Calculated properties

Compound & Symmetry & System & Method & Remark & Result & experimental value \\
\hline
Ti2CoCu & P21/m & - & DFT (LDA) & - & volume 13.0 Å³/atom & - \\
SrHfZn$_6$Ge$_3$ & P$\bar{6}$, No. 174 & under biaxial strain of -0.8% in the (0001) plane & DFT-PBEsol & - & lattice constant a 7.413 Å; lattice constant c 3.999 Å; density 7.647 g/cm³; mean distance to the nearest neighbour 2.592 Å; shortest distance from Zn to its first shell of neighbours 2.489 Å; longest distance from Zn to its first shell of neighbours 2.925 Å & - \\
BiSbSe$_2$I$_2$ & Pmn2$_1$, No. 31 & under biaxial strain of -0.75% in the (010) plane & PBE+D3(BJ) & - & lattice constant a 4.120 Å; lattice constant b 8.681 Å; lattice constant c 10.41 Å; density 6.623 g/cm³; mean distance to the nearest neighbour 2.873 Å; shortest distance from Sb to its first shell of neighbours 2.642 Å & - \\
CaMg$_3$O$_8$ & R$\bar{3}$, No. 148 & - & DFT (LDA) & - & mean electron effective mass 1.58 m_e & - \\
marcasite-type FeSe$_2$ & - & [010] axis strained by +2.4%, remaining dimensions unchanged & mBJ & doubtful: the k-points may have missed a band edge, or a crossing of bands & calculated band gap 1.09 eV & unstrained FeSe2 (Pnnm): band gap = 0.9 eV \\
Ni$_2$CoPd & P$\bar{6}$m2, No. 187 & - & vdW-DF & - & net magnetic moment 0.83 μB/atom & - \\
Ge$_2$BiSb$_3$Te$_8$ & Pm, No. 6 & +2% (001) biaxial strain, out-of-plane dimension fixed & PBE0@PBE & doubtful: the step to a band edge, which was taken from another method's bands, may not hold here & calculated smallest direct gap 0.875 eV & - \\
Sn$_2$AsF & Pmn2$_1$, No. 31 & - & rev-vdW-DF2 & doubtful & hole mass (harmonic mean over directions) 0.509 m_e & - \\
VPtS$_2$Se$_2$ & P$\bar{3}$m1, No. 164 & - & PBE+D3(BJ) & - & volume 18.7 Å³/atom & - \\
CuGaO2 & Pna21 & - & DFT-PBEsol & - & density 5.884 g/cm³; mean distance to the nearest neighbour 1.881 Å; lattice constant a 5.332 Å; lattice constant b 6.446 Å; lattice constant c 5.428 Å; mean distance from the Cu site to its 4 nearest neighbours 2.132 Å & a = 5.46, b = 6.61, c = 5.274 Å (293 K, synchrotron powder X-ray diffraction, on the paper's own axes); CuGaO2 (R-3m): density = 6.034 g/cm³ (X-ray) \\
Ru3IrCo3 & P3m1 & -3% uniaxial strain along [0001], other dimensions held & DFT-PBE & - & net magnetic moment 0.60 μB/atom & - \\
RuCo$_3$GeSi$_3$ & R3, No. 146 & under biaxial strain of -0.75% in the (0001) plane & DFT-PBEsol & - & net magnetic moment 0.11 μB/atom & - \\